We ran DFT (PBEsol) on sphalerite (ZnS) (ε_[111] = -1.5%, uniaxial) and found that its volume per atom is 19.0 Å³ per atom. Experimentally, unstrained ZnS (F-43m) has a volume of 20.51 Å³/atom (diffraction).